{"formula": "AsCu3", "sg": "Pm-3m", "xc": "GGA-PBEsol", "mean atomic volume [Å³/atom]": 13, "expt.": "AsCu3 (P-3c1): volume 13.48 Å³/atom (diffraction)"}
{"formula": "zinc-blende ZnO", "xc": "rigid-ion Morse (force field)", "modulus of rigidity (Hill average) [GPa]": 37.99, "E_VRH [GPa]": 105.2, "stiffness matrix element C11 [GPa]": 171.9, "stiffness matrix element C12 [GPa]": 141.4, "stiffness matrix element C44 [GPa]": 68.87, "ν_VRH": 0.384, "expt.": "ZnO (P63mc): shear modulus 47 GPa, Young's modulus 122 GPa (single crystal); ZnO (hexagonal, P63mc): Poisson's ratio 0.358 (293 K, polycrystal average from single-crystal data)"}
{"formula": "Pb2SnNbO6", "sg": "P4/mmm", "case": "under 9 GPa pressure", "xc": "GGA-PBEsol", "density of states within about 0.2 eV of the Fermi energy [states/eV per atom]": 0.388}
{"formula": "α-SnSe", "xc": "PBE0@PBE", "remark": "doubtful: the k-points may have missed a band edge, or a crossing of bands", "calculated band gap [eV]": 1.7, "expt.": "band gap 0.9 eV (orthorhombic)"}
{"formula": "MoTaS2Se2", "sg": "P-6m2", "xc": "PBE+D3(BJ)", "density ρ [g/cc]": 7.182, "mean distance to the closest neighbouring atom [Å]": 2.496, "a [Å]": 3.289, "length of lattice vector c [Å]": 12.31, "mean distance d_avg of the 6 nearest atoms from the Ta site [Å]": 2.464}
{"formula": "Cd3HgTe4", "sg": "Cm", "xc": "HSE06@PBE", "calculated band gap [eV]": 1.0, "expt.": "Cd0.75Hg0.25Te (alloy, F-43m): optical gap 1.03 eV (film, electrodeposited, annealed at 300 C, optical absorption)"}
{"formula": "Ta2V3CN4", "sg": "P3m1", "xc": "MACE-MPA-0 (machine-learned potential)", "modulus of rigidity (Hill average) [GPa]": 87.23, "E_VRH [GPa]": 236.1, "stiffness matrix element C11 [GPa]": 458.6, "stiffness matrix element C12 [GPa]": 200.9, "stiffness matrix element C13 [GPa]": 147.7, "stiffness matrix element C33 [GPa]": 507.0}
{"formula": "Ta3Ti2C5", "sg": "C2/m", "xc": "r²SCAN", "E_form [eV atom⁻¹]": -0.9}